Computed values

monoclinic GeSiN2O (Cc, monoclinic)
functional: PBEsol
calculated bandgap: 3.6 eV

orthorhombic GaTeCl (Pnnm, orthorhombic), nanosheet, number of layers: 2
functional: PBE+D3(BJ)
calculated bandgap: 2.2 eV

alpha-quartz GeO2 (P3121), (0001) surface, 9.4 Å film
functional: LDA
calculated bandgap: 2.9 eV
measured: bulk GeO2 (hexagonal, quartz type, P3121): band gap = 6.6 eV

trigonal Ga2AlSb3 (11-20) (P3m1, trigonal), 4.4 Å slab
functional: HSE06@PBE
calculated bandgap: 1.7 eV

2H-SnS2 (P-3m1), sheet, 2 layers
functional: r2SCAN+rVV10
calculated bandgap: 1.8 eV
measured: SnS2 (P-3m1): band gap = 2.27 eV (monolayer)

HfZrSnS6, nanosheet
functional: HSEsol
calculated bandgap: 1.8 eV

NaH3SO5 (Cc)
functional: r2SCAN
calculated bandgap: 6.2 eV

Cd2SeTe (R3m)
functional: HSE06@PBE
calculated bandgap: 0.8 eV

wurtzite SiGe (P63mc)
functional: PBE0
calculated bandgap: 1.7 eV
measured: Si0.5Ge0.5 (alloy, amorphous): optical gap = 1.43 eV (film, hydrogenated a-Si,Ge:H, about 50 at.% Ge, magnetron sputtered, Tauc plot)

Sn2Ge2H, sheet, with Br for the outermost H
functional: HSE06
calculated bandgap: 0.3 eV

monoclinic Be2MgZn2O5 (Cm, monoclinic)
functional: LAK
calculated bandgap: 3.2 eV

monoclinic BiSbTe3 (C2/m, monoclinic), nanosheet, number of layers: 2
functional: LDA
calculated bandgap: 0.5 eV

tetragonal WO3 (100) (P4/ncc, tetragonal), 13.1 Å slab
functional: HSE06
calculated bandgap: 2.3 eV
measured: bulk WO3 (phase not stated): band gap = 2.6 eV (direct)

orthorhombic Na2TeO3 (100) (Pma2, orthorhombic), 10.6 Å slab
functional: PBE
calculated bandgap: 2.7 eV

rhombohedral Ga2In3As5 (11-20) (R3m, rhombohedral), 4.2 Å slab
functional: r2SCAN
calculated bandgap: 1.9 eV

monoclinic Y3In3AlGaN8 (Cm, monoclinic)
functional: r2SCAN
calculated bandgap: 1.4 eV

cubic MoGe (001) (P213, cubic), 4.9 Å slab
functional: PBEsol
calculated bandgap: 0.0 eV

tetragonal SnGeO4 (I-4m2, tetragonal)
functional: HSE06@PBE
calculated bandgap: 3.1 eV

monoclinic OsSbSe (001) (P21/c, monoclinic), 8.9 Å slab
functional: HSE06
calculated bandgap: 0.0 eV

HgZnCl4, nanosheet
functional: HSE03
calculated bandgap: 3.5 eV

MgZn2Te3 (P3m1), (11-20) surface, 4.4 Å film
functional: PBE
calculated bandgap: 2.5 eV

rhombohedral GeSb2Se4 (R3m, rhombohedral), nanosheet, layer count 1
functional: LDA
remark: doubtful: the gap is so narrow that the bands may be crossed or inverted
calculated bandgap: 0.1 eV

chalcopyrite CdGeAs2 (I-42d), (110) surface, 4.3 Å film
functional: r2SCAN
calculated bandgap: 1.1 eV
measured: bulk CdGeAs2 (chalcopyrite, I-42d): band gap = 0.53 eV (298 K)

monoclinic Sr2Pb2As3Cl3 (Cm, monoclinic)
functional: HSE06
remark: doubtful: the gap is so narrow that the bands may be crossed or inverted
calculated bandgap: 0.1 eV

InGaZnO4 (R3m), (11-20) surface, 6.7 Å film
functional: HSE06@PBE
calculated bandgap: 3.1 eV
measured: bulk InGaZnO4 (R-3m): band gap = 3.5 eV (single crystal)

NbB, (001)-oriented film, t ≈ 8 Å, outermost Nb atoms replaced with Mo
functional: PBE
calculated bandgap: 0.0 eV

zinc-blende SnC (110) (F-43m, cubic), H-capped slab of thickness 10.8 Å
functional: LDA
calculated bandgap: 1.6 eV

tetragonal In3Al2P5 (100) (I-4m2, tetragonal), 6.1 Å slab
functional: r2SCAN
calculated bandgap: 0.6 eV
measured: In3Al2P5 (alloy, P63mc): band gap = 2.23 eV (nanostructure, 300 K, photoluminescence)

MoSe2 (P21/m)
functional: rev-vdW-DF2
calculated bandgap: 0.0 eV
measured: MoSe2 (2H, P63/mmc): band gap = 1.14 eV (single crystal, 300 K, photoluminescence)

orthorhombic BN (Fmm2, orthorhombic), nanosheet, number of layers: 3
functional: HSE06@PBE
calculated bandgap: 5.1 eV
measured: BN (hexagonal, P63/mmc): band gap = 5.9 eV (monolayer, 298 K, approximate value)

orthorhombic In3AlP4 (Amm2, orthorhombic)
functional: LDA
calculated bandgap: 1.0 eV
measured: In3AlP4 (alloy, P63mc): band gap = 2.05 eV (nanostructure, 300 K, cathodoluminescence)

tetragonal MgHfO3 (I4/mcm, tetragonal)
functional: HSE06@PBE
calculated bandgap: 3.7 eV